Computed values

BeZn4S5 (beryllium zinc sulfide) (#160) was studied in PET-OMat-S (machine-learned potential), where its elastic constant C44 equals 33.03 GPa, its Poisson's ratio (Hill average) equals 0.285, its longitudinal speed of sound in a polycrystal equals 5.716 km/s, its transverse speed of sound in a polycrystal equals 3.135 km/s and its elastic Debye temperature equals 389.6 K.
SnGe2Si13 (#111) was studied in SG4, where its elastic constant C44 equals 66.58 GPa, its Poisson's ratio (Hill average) equals 0.242, its Vickers hardness (empirical estimate) equals 8.325 GPa, its longitudinal speed of sound in a polycrystal equals 7.198 km/s, its transverse speed of sound in a polycrystal equals 4.201 km/s and its elastic Debye temperature equals 503.6 K.
LiFe3C (lithium iron carbide) (#221) was studied in PBEsol, where its elastic constant C44 equals 66.50 GPa, its largest spin moment on one atom equals 1.749 μB, its Poisson's ratio (Hill average) equals 0.301, its longitudinal speed of sound in a polycrystal equals 7.271 km/s, its transverse speed of sound in a polycrystal equals 3.877 km/s and its elastic Debye temperature equals 590.6 K.
GaAl4BSb6 (P3m1) was studied in r2SCAN, where its elastic constant C44 equals 31.14 GPa, its Poisson's ratio (Hill average) equals 0.258, its Vickers hardness (empirical estimate) equals 5.120 GPa, its longitudinal speed of sound in a polycrystal equals 4.748 km/s, its transverse speed of sound in a polycrystal equals 2.713 km/s and its elastic Debye temperature equals 297.0 K.
Fr2TiH6 (francium titanium hydride) (#164) was studied in PET-MAD-S 1.6+D3(BJ) (machine-learned potential), where its elastic constant C44 equals 12.01 GPa, its Poisson's ratio (Hill average) equals 0.279, its longitudinal speed of sound in a polycrystal equals 2.461 km/s, its transverse speed of sound in a polycrystal equals 1.361 km/s and its elastic Debye temperature equals 169.2 K.
Within SevenNet-l3i5 (machine-learned potential), Ti4C2TeSe (#187) is found to have an elastic constant C44 of 44.63 GPa, a Poisson's ratio (Hill average) of 0.337, a longitudinal speed of sound in a polycrystal of 5.858 km/s, a transverse speed of sound in a polycrystal of 2.903 km/s and an elastic Debye temperature of 397.1 K.
intermetallic Ta7VAu4 (#107) was studied in PET-OMat-S (machine-learned potential), where its elastic constant C44 equals 60.38 GPa, its Poisson's ratio (Hill average) equals 0.365, its longitudinal speed of sound in a polycrystal equals 3.957 km/s, its transverse speed of sound in a polycrystal equals 1.825 km/s and its elastic Debye temperature equals 235.4 K.
InZnAsS (#160) (cell parameters taken from CdInAsS) was studied in PBEsol, where its elastic constant C44 equals 22.10 GPa, its Poisson's ratio (Hill average) equals 0.236, its longitudinal speed of sound in a polycrystal equals 3.904 km/s, its transverse speed of sound in a polycrystal equals 2.296 km/s and its elastic Debye temperature equals 253.8 K.
Within SevenNet-l3i5 (machine-learned potential), intermetallic CrCo12Sn3 (#123) is found to have an elastic constant C44 of 78.29 GPa, a Poisson's ratio (Hill average) of 0.342, a longitudinal speed of sound in a polycrystal of 4.989 km/s, a transverse speed of sound in a polycrystal of 2.448 km/s and an elastic Debye temperature of 351.5 K.
Co2B (dicobalt boride) (#194) (cell parameters taken from Pt2B) was studied in r2SCAN, where its elastic constant C44 equals 25.52 GPa and its largest spin moment on one atom equals 1.601 μB. In experiments on unstrained Co2B (tetragonal CuAl2-type, I4/mcm), the ordered moment is 0.8 μB (for Co).
intermetallic Ti5Co4Cu (#123) was studied in SevenNet-0 (machine-learned potential), where its elastic constant C44 equals 44.62 GPa and its Poisson's ratio (Hill average) equals 0.437.
HgCd6S7 (mercury cadmium sulfide) (#160) was studied in PET-OMat-S (machine-learned potential), where its elastic constant C44 equals 15.49 GPa, its Poisson's ratio (Hill average) equals 0.349, its longitudinal speed of sound in a polycrystal equals 3.924 km/s, its transverse speed of sound in a polycrystal equals 1.890 km/s and its elastic Debye temperature equals 212.8 K.
Within MACE-MPA-0 (machine-learned potential), Ti2Co4AgIr (P4/mmm) is found to have an elastic constant C44 of 131.7 GPa, a Poisson's ratio (Hill average) of 0.305, a longitudinal speed of sound in a polycrystal of 5.696 km/s, a transverse speed of sound in a polycrystal of 3.018 km/s and an elastic Debye temperature of 428.0 K.
Within PET-OMat-S (machine-learned potential), TiWSi3C5 (#156) is found to have an elastic constant C44 of 53.81 GPa, a Poisson's ratio (Hill average) of 0.308, a longitudinal speed of sound in a polycrystal of 7.431 km/s, a transverse speed of sound in a polycrystal of 3.912 km/s and an elastic Debye temperature of 576.0 K.
Within PET-OMAD-S (machine-learned potential), chalcopyrite zinc germanium diarsenide (at 0.5 GPa) is found to have an elastic constant C44 of 47.66 GPa, a Poisson's ratio (Hill average) of 0.269, a longitudinal speed of sound in a polycrystal of 4.667 km/s, a transverse speed of sound in a polycrystal of 2.623 km/s and an elastic Debye temperature of 308.9 K. As measured, ZnGeAs2 (I-42d) at ambient pressure has a transverse speed of sound of 2.73 km/s and a Debye temperature of 263 K (from elastic constants).
intermetallic BaMgBi2 (#139) was studied in SevenNet-0 (machine-learned potential), where its elastic constant C44 equals 9.80 GPa, its Poisson's ratio (Hill average) equals 0.282, its longitudinal speed of sound in a polycrystal equals 2.343 km/s, its transverse speed of sound in a polycrystal equals 1.291 km/s and its elastic Debye temperature equals 130.2 K.
Cs2ReF6 (cesium hexafluororhenate(IV)) (#164) was studied in PBEsol, where its elastic constant C44 equals 10.80 GPa, its largest spin moment on one atom equals 2.326 μB, its Poisson's ratio (Hill average) equals 0.299, its longitudinal speed of sound in a polycrystal equals 2.627 km/s, its transverse speed of sound in a polycrystal equals 1.407 km/s and its elastic Debye temperature equals 176.6 K.
Within PBEsol, intermetallic ScPdNiGa (#216) is found to have an elastic constant C44 of 57.20 GPa, a Poisson's ratio (Hill average) of 0.381, a longitudinal speed of sound in a polycrystal of 4.956 km/s, a transverse speed of sound in a polycrystal of 2.170 km/s and an elastic Debye temperature of 299.1 K.
Cu2TeSe6 (#162) (cell parameters taken from Pd2TeSe6) was studied in PBEsol, where its elastic constant C44 equals 19.67 GPa, its Poisson's ratio (Hill average) equals 0.352, its longitudinal speed of sound in a polycrystal equals 3.799 km/s, its transverse speed of sound in a polycrystal equals 1.813 km/s and its elastic Debye temperature equals 220.6 K.
Within MACE-MPA-0 (machine-learned potential), intermetallic Ti5Pt3 (#123) (remark: doubtful: it relaxed to a cell whose proportions differ from the given one's by over 8%) is found to have an elastic constant C44 of 81.81 GPa, a Poisson's ratio (Hill average) of 0.368, a longitudinal speed of sound in a polycrystal of 4.906 km/s, a transverse speed of sound in a polycrystal of 2.245 km/s and an elastic Debye temperature of 298.9 K.
Within PET-OMat-S+D3(BJ) (machine-learned potential), Al3Se2S (#156) (cell parameters taken from Ga3Se2S) is found to have an elastic constant C44 of 12.87 GPa and a Poisson's ratio (Hill average) of 0.227.
Within PET-OMat-S (machine-learned potential), RhGe4 (rhodium germanide) (#152) is found to have an elastic constant C44 of 51.52 GPa, a Poisson's ratio (Hill average) of 0.291, a longitudinal speed of sound in a polycrystal of 4.595 km/s, a transverse speed of sound in a polycrystal of 2.494 km/s and an elastic Debye temperature of 316.3 K. Experiment gives it a Debye temperature of 340 K (polycrystal, calorimetric, low-temperature specific heat).
Within r2SCAN, intermetallic AuSn (#123) is found to have an elastic constant C44 of 1.04 GPa.
Pb2HgS3 (lead mercury sulfide) (#139) was studied in MACE-MPA-0 (machine-learned potential), where its elastic constant C44 equals 7.74 GPa, its Poisson's ratio (Hill average) equals 0.222, its longitudinal speed of sound in a polycrystal equals 2.400 km/s, its transverse speed of sound in a polycrystal equals 1.434 km/s and its elastic Debye temperature equals 159.2 K.
Within MACE-MPA-0 (machine-learned potential), PtTlSbO6 (#149) is found to have an elastic constant C44 of 33.32 GPa, a Poisson's ratio (Hill average) of 0.293, a longitudinal speed of sound in a polycrystal of 4.194 km/s, a transverse speed of sound in a polycrystal of 2.270 km/s and an elastic Debye temperature of 318.8 K.
Within PET-OMat-S (machine-learned potential), intermetallic AgInGa5 (#123) (remark: doubtful: it relaxed to a cell whose proportions differ from the given one's by over 8%) is found to have an elastic constant C44 of 3.52 GPa, a Poisson's ratio (Hill average) of 0.439, a longitudinal speed of sound in a polycrystal of 2.697 km/s, a transverse speed of sound in a polycrystal of 0.890 km/s and an elastic Debye temperature of 109.2 K.
Within PET-OMat-S (machine-learned potential), NdPt2Zn3 (P6/mmm) is found to have an elastic constant C44 of 39.77 GPa, a Poisson's ratio (Hill average) of 0.320, a longitudinal speed of sound in a polycrystal of 3.898 km/s, a transverse speed of sound in a polycrystal of 2.004 km/s and an elastic Debye temperature of 254.2 K.
Within PET-OMat-S (machine-learned potential), UPtAs2 (uranium platinum arsenide) (#129) is found to have an elastic constant C44 of 40.48 GPa and a Poisson's ratio (Hill average) of 0.344.
Within SevenNet-l3i5 (machine-learned potential), Ru2NiPdSi2 (P4/mmm) is found to have an elastic constant C44 of 36.34 GPa, a Poisson's ratio (Hill average) of 0.411, a longitudinal speed of sound in a polycrystal of 5.161 km/s, a transverse speed of sound in a polycrystal of 2.010 km/s and an elastic Debye temperature of 286.6 K.
Within MACE-MPA-0 (machine-learned potential), LaCo2Zn2 (I4/mmm) is found to have an elastic constant C44 of 32.28 GPa, a Poisson's ratio (Hill average) of 0.351, a longitudinal speed of sound in a polycrystal of 4.083 km/s, a transverse speed of sound in a polycrystal of 1.957 km/s and an elastic Debye temperature of 252.8 K.
InP (indium monophosphide) (#194) was studied in SevenNet-l3i5 (machine-learned potential), where its elastic constant C44 equals 7.77 GPa, its Poisson's ratio (Hill average) equals 0.405, its longitudinal speed of sound in a polycrystal equals 3.929 km/s, its transverse speed of sound in a polycrystal equals 1.570 km/s and its elastic Debye temperature equals 189.7 K. Experimentally, InP (F-43m) has a longitudinal speed of sound of 5.13 km/s. Experimentally, InP (zincblende, F-43m) has a Poisson's ratio of 0.369 (single crystal, 300 K, stress and transverse strain within {111} plane, from measured elastic constants, ultrasonic wave velocities), a transverse speed of sound of 3.103 km/s (300 K, one of two shear modes) and a Debye temperature of 321 K (300 K).
Within PBEsol, LiZrRhGe (lithium zirconium rhodium germanide) (#216) is found to have an elastic constant C44 of 99.82 GPa, a Poisson's ratio (Hill average) of 0.293, a longitudinal speed of sound in a polycrystal of 5.624 km/s, a transverse speed of sound in a polycrystal of 3.041 km/s and an elastic Debye temperature of 411.9 K.